| Formula | Space group | Theory | Enthalpy of formation [eV per atom] | experiment |
|---|---|---|---|---|
| Rb2TiSe3 | Cmcm | r2SCAN+rVV10 | -1.5 | - |
| N3Ta2 | R-3c, No. 167 | r²SCAN | -1.2 | - |
| AlLiO2 | I41/amd, No. 141 | HSE06 | -2.8 | AlLiO2 (P41212): formation enthalpy -1188 kJ/mol (298.15 K, isoperibol solution calorimetry) |
| ReScSi | P-62m, No. 189 | r²SCAN | -0.6 | - |
| AlO8PSi2 | P1, No. 1 | r²SCAN | -2.9 | - |
| CaHf2MgN4 | R-3m, No. 166 | r²SCAN | -1.7 | - |
| Li3Cu2Be | Pmm2 | r²SCAN | 0.1 | - |
| MoPo2Te2 | P-6m2, No. 187 | r2SCAN+rVV10 | -0.1 | - |
| Al3Ga2Ge4 | P-3m1, No. 164 | r²SCAN | 0.3 | - |
| B4IrV3 | Pmmm, No. 47 | r²SCAN | -0.8 | - |
| Ga5GeNa | P4/nmm, No. 129 | r2SCAN+rVV10 | 0.0 | - |
| As4Cd4Cs3 | I4/mmm, No. 139 | r²SCAN | -0.5 | - |
| NaNbS2 | P63/mmc, No. 194 | r2SCAN+rVV10 | -1.4 | - |
| Pt2InSe3 | P-3m1 | r2SCAN+rVV10 | -0.5 | - |
| BiBr6Fr3 | P42/m, No. 84 | r2SCAN+rVV10 | -1.6 | - |
| As4Ba3In2 | C2/c, No. 15 | r2SCAN+rVV10 | -1.1 | - |
| SrPa2Pt3P3 | P-6m2 | GGA-PBEsol | -1.2 | - |
| As4CdSi2Zn | P2221, No. 17 | HSE06 | -0.2 | - |
| CaTa2O6 | P-3 | r²SCAN | -3.2 | - |
| Nb2O7Sr3 | I4/mmm, No. 139 | r2SCAN+rVV10 | -3.1 | - |
| B2RuScTi | Pmc21, No. 26 | GGA-PBEsol | -0.8 | - |
| LaSn | Cmcm, No. 63 | r2SCAN+rVV10 | -0.9 | - |
| ZrIn | P4/mmm | r²SCAN | -0.4 | - |
| PbS2Se2Sn3 | Pm, No. 6 | rev-vdW-DF2 | -0.5 | - |
| H5Ni4Sc | I4/m, No. 87 | r²SCAN | -0.2 | - |
| F5KLuNa | C2221, No. 20 | r2SCAN+rVV10 | -3.7 | - |
| BCs2H4 | P3m1, No. 156 | r2SCAN+rVV10 | -0.4 | - |
| Ir3Sc2Th5 | P4/mbm, No. 127 | r²SCAN | -0.6 | - |
| B2NNi2Sr | I4/mmm, No. 139 | r²SCAN | -0.6 | - |
| KBCN | Ima2 | r2SCAN+rVV10 | -0.1 | - |
| SiYbZn | P-6m2, No. 187 | r²SCAN | -0.6 | - |
| TlAgTe | F-43m | r²SCAN | -0.2 | TlAgTe (Pnma): formation enthalpy -62.8 kJ/mol (298 K, EMF) |